1. La5Sn3N [P6_3/mcm, #193]: DFT-r2SCAN number of electrons in occupied 5d states per La atom 1.9, occupied La 5d band center relative to the Fermi level -1.68 eV, number of electrons in occupied 4f states per La atom 0.2, occupied La 4f band center relative to the Fermi level -1.22 eV, number of electrons in occupied 5s states per Sn atom 1.4, occupied Sn 5s band center relative to the Fermi level -6.64 eV
2. CoIrSi [Pnma, #62]: DFT-r2SCAN Fermi-level DOS projected onto Co 3d orbitals (per eV per Co atom) 0.71, Fermi-level DOS projected onto Ir 5d orbitals (per eV per Ir atom) 0.38, Fermi-level DOS projected onto Si 3p orbitals (per eV per Si atom) 0.16
3. Ba5Sb3F [I4/mcm, #140]: r2SCAN+rVV10 theoretical Eg^dir 1.01 eV, theoretical fundamental gap including spin–orbit effects 0.72 eV
4. ScAg2Sb [P4/mmm, #123]: DFT-r2SCAN Drude plasma frequency 3.97 eV, √⟨v_F²⟩ 6.62 ×10⁵ m/s, bulk resistivity × electron mean free path 22.1 ×10⁻¹⁶ Ω m², smallest principal plasma frequency 2.62 eV, maximum plasma energy ħω_p 4.49 eV, ρ0λ along the best axis 18.1 ×10⁻¹⁶ Ω m²
5. LiPbYF6 [P-31c, #163]: r2SCAN shifted to the HSE06 gap photon energy hν at the 1 per micron onset of direct absorption 6.85 eV, theoretical excess of the optical onset over the energy gap 0.06 eV, photon energy hν at the 10 per micron onset of direct absorption 7.02 eV, absorption coefficient at 589 nm from direct transitions 0.00 per μm, ideal solar cell efficiency η (thickness L = 0.5 μm, direct absorption) 0.0 %
6. potassium nickel(IV) periodate [P312, #149]: r2SCAN shifted to the HSE06 gap refractive index perpendicular to the c axis at 589 nm 2.30, refractive index n in the crystallographic c direction at λ = 589 nm 1.93
7. Y3In3Al2 [Cmcm]: DFT-r2SCAN mean net atomic charge of Y from Bader analysis 1.51 e, mean net atomic charge of In from Bader analysis -1.39 e, mean net atomic charge of Al from Bader analysis -0.17 e
8. SbAs [C2/m]: r2SCAN+rVV10 intensity reflection coefficient at 450 nm 52 %, intensity reflection coefficient at 550 nm 52 %, intensity reflection coefficient at 633 nm 51 %, intensity reflection coefficient at 650 nm 50 %
9. Y2Pd2Zn15 [R-3m]: DFT-r2SCAN Fermi-level DOS projected onto Y 4d orbitals (per eV per Y atom) 1.09, Fermi-level DOS projected onto Pd 4d orbitals (per eV per Pd atom) 0.22, Fermi-level DOS projected onto Zn 3d orbitals (per eV per Zn atom) 0.009
10. BaAu2S2 [I41/amd]: r2SCAN+rVV10 volume per atom 26.3 Å³ per atom [lab value: volume = 26.10 Å³/atom (293 K, diffraction)]
11. Ce2YRu2 [C2/c]: DFT-r2SCAN intensity reflection coefficient at 450 nm 53 %, intensity reflection coefficient at 550 nm 53 %, intensity reflection coefficient at 633 nm 52 %, intensity reflection coefficient at 650 nm 53 %
12. HfTiCSe [R3m, #160]: DFT-r2SCAN occupied Se 4p band center relative to the Fermi level -4.97 eV
13. V8Ga3 [C2/m]: DFT-r2SCAN number of electrons in occupied 3d states per V atom 3.9, occupied V 3d band center relative to the Fermi level -1.42 eV, number of electrons in occupied 4s states per Ga atom 1.2, occupied Ga 4s band center relative to the Fermi level -7.08 eV, number of electrons in occupied 4p states per Ga atom 2.6, occupied Ga 4p band center relative to the Fermi level -2.88 eV
14. La5Sc4In4 [I4/m, #87]: DFT-r2SCAN number of electrons in occupied 5d states per La atom 2.1, occupied La 5d band center relative to the Fermi level -1.14 eV, number of electrons in occupied 4f states per La atom 0.1, occupied La 4f band center relative to the Fermi level -0.75 eV, number of electrons in occupied 3d states per Sc atom 1.7, occupied Sc 3d band center relative to the Fermi level -1.04 eV
15. RbKFeO3 [P-1, #2]: r2SCAN+U shifted to the HSE06 gap n(589 nm) at 40° from the b axis 1.85, refractive index at 54° from [001] at a wavelength of 589 nm 2.17, n(589 nm) at 21° from the a axis 2.38
16. Tutton salt Rb2Ni(SeO4)2·6H2O: r2SCAN+U principal component of the electric field gradient at the rubidium site 2.04 ×10²¹ V/m², Rb quadrupolar asymmetry parameter ηQ 0.76, abs(CQ) for Rb 6.60 MHz, max. NQR freq. (Rb) 3.60 MHz, principal component of the electric field gradient at the nickel site -2.91 ×10²¹ V/m², Ni quadrupolar asymmetry parameter ηQ 0.23